Simulation summary

Compound & Symmetry & System & Theory & Eg (PBEsol+U+V) [eV] & measured \\
\hline
orthorhombic bismuth chromite (BiCrO₃) & Pnma, orthorhombic & element: Cr & PBEsol+U+V (U and V by linear response) & 2.39 & BiCrO3 (monoclinic distorted perovskite, C2/c): band gap 1.4 eV (powder, soft X-ray emission and absorption) \\
tetragonal RbFeScF₆ & I4̄m2, tetragonal & element: Fe & PBEsol+U+V (U and V by linear response) & 5.32 & - \\
tetragonal Rb₂MnPdCl₆ & P4/mmm, tetragonal & element: Pd & PBEsol+U+V (U and V by linear response) & 1.81 & - \\
MgAlCrO₄ spinel & Imma, orthorhombic & element: Cr & PBEsol+U+V (U and V by linear response) & 4.80 & - \\
monoclinic CrVCl₄ & C2/c, monoclinic & element: V & PBEsol+U+V (U and V by linear response) & 3.24 & - \\
rhombohedral CaMnO₂ & R3̄m, rhombohedral & element: Mn & PBEsol+U+V (U and V by linear response) & 2.88 & - \\
monoclinic Na₂WTcO₆ & P2₁/c, monoclinic & element: Tc & PBEsol+U+V (U and V by linear response) & 1.44 & - \\
NiTiO2F2 & I41md & element: Ni & PBEsol+U+V (U and V by linear response) & 3.77 & - \\
BaMn3O4 & Pmn21 & element: Mn & PBEsol+U+V (U and V by linear response) & 1.41 & - \\
cubic KNiCrF₆ & F4̄3m, cubic & element: Ni & PBEsol+U+V (U and V by linear response) & 5.01 & - \\
rhombohedral double perovskite Sr₂CrOsO₆ & - & element: Os & PBEsol+U+V (U and V by linear response) & 1.83 & - \\
monoclinic chromous fluoride (CrF₂) & P2₁/c, monoclinic & element: Cr & PBEsol+U+V (U and V by linear response) & 3.38 & - \\
rhombohedral Ni₄MnO₅ & R3̄m, rhombohedral & element: Ni & PBEsol+U+V (U and V by linear response) & 2.72 & - \\
FeWCl5 & C2/m & element: W & PBEsol+U+V (U and V by linear response) & 3.04 & - \\
Li4Fe3F12 & P1 & element: Fe & PBEsol+U+V (U and V by linear response) & 3.23 & - \\
orthorhombic Na₂NiF₅ & Immm, orthorhombic & element: Ni & PBEsol+U+V (U and V by linear response) & 2.42 & - \\
triclinic lanthanum cobaltate (LaCoO₃) & P1̄, triclinic & element: Co & PBEsol+U+V (U and V by linear response) & 1.86 & LaCoO3 (rhombohedral distorted perovskite, R-3c): band gap 0.6 eV \\
tetragonal V₃O₄ & I4₁md, tetragonal & element: V & PBEsol+U+V (U and V by linear response) & 0.89 & - \\
monoclinic MgFe₂F₆ & C2/m, monoclinic & element: Fe & PBEsol+U+V (U and V by linear response) & 4.06 & - \\
monoclinic CoS₂O₇ & C2, monoclinic & - & PBEsol+U+V (U and V by linear response) & 5.25 & - \\
monoclinic CoMn₂F₆ & P2/m, monoclinic & element: Mn & PBEsol+U+V (U and V by linear response) & 3.44 & - \\
VTcOF5 & P2/c & element: Tc & PBEsol+U+V (U and V by linear response) & 2.36 & - \\
orthorhombic Li₄IrO₄ & Pmmm, orthorhombic & element: Ir & PBEsol+U+V (U and V by linear response) & 1.27 & - \\
monoclinic CoCrF₆ & P2₁/c, monoclinic & element: Co & PBEsol+U+V (U and V by linear response) & 2.95 & - \\
Zn2FeO3 & Cmc21 & element: Fe & PBEsol+U+V (U and V by linear response) & 0.94 & - \\
orthorhombic lithium nickel vanadate (LiNiVO₄) & Imma, orthorhombic & element: Ni & PBEsol+U+V (U and V by linear response) & 3.90 & - \\
tetragonal Rb₂AgFeCl₆ & I4/m, tetragonal & element: Fe & PBEsol+U+V (U and V by linear response) & 0.93 & - \\